C10H6I2 (Cc): calculated and measured properties

Volume
- calculated, r2SCAN+rVV10: 13.43 Å³/atom
- measured: 13.68 Å³/atom (100 K, diffraction)